As measured, AsNaSr (P-62m) has a volume of 27.04 Å³/atom (diffraction). HSE06 gives AsNaSr in F4̄3m, No. 216 a volume of 31.2 Å³ per atom.

HSE06 gives a silver atom occupying a rhodium lattice site (AgRh) in Ca₂PtRh₃ in R3̄m, No. 166 (1/12 substitution) a density of states within about 0.4 eV of the Fermi level of 0.417 states/eV per atom.

SevenNet-l3i5 (machine-learned potential) predicts that CrN₂Ni in I4̄2d, No. 122 has a volume of 10.2 Å³ per atom.

SevenNet-l3i5 (machine-learned potential) gives AlGaInP₃ in Cmc2₁, No. 36 a shear modulus (Hill average) of 37.06 GPa, a Young's modulus (Hill average) of 94.07 GPa, a Poisson's ratio (Hill average) of 0.269, a Vickers hardness (empirical estimate) of 5.596 GPa, a longitudinal speed of sound in a polycrystal of 5.611 km/s and a transverse speed of sound in a polycrystal of 3.154 km/s.

HSEsol gives BiCs₂F₆ in Fm3̄m, No. 225 (remark: doubtful: the average over energy may be far from the value at the Fermi level itself, and can even change the other way) a density of states within about 0.2 eV of the Fermi level of 0.523 states/eV per atom.

PBEsol+DMFT gives a niobium atom occupying a titanium lattice site (NbTi) in ordered Hf₀.₈Ti₀.₂S₂ in P3̄m1, No. 164 (1/4 substitution) a largest lasting moment of a d shell in the paramagnet of 0.257 μB and a largest instantaneous moment of a d shell of 1.641 μB.

HSE06 predicts that ordered BaSe₀.₆S₀.₂Te₀.₂ in Cm, No. 8 has an energy of mixing from Ba5Se4Te and Ba5S4Te in the I4/m structure of 2.129 meV/atom.

r²SCAN gives a gallium atom occupying an indium lattice site (GaIn) in α′-Ag₃In in Pm3̄m, No. 221 (1/8 substitution) a substitution energy of 0.31 eV.